First-principles data

With AM05, we obtain for C1 O2 (P6222, No. 180) (at 6 GPa) an atomic volume of 7.9 Å³ per atom. In the lab, C1 O2 (Pa-3) at ambient pressure shows a volume of 14.82 Å³/atom (150 K, diffraction).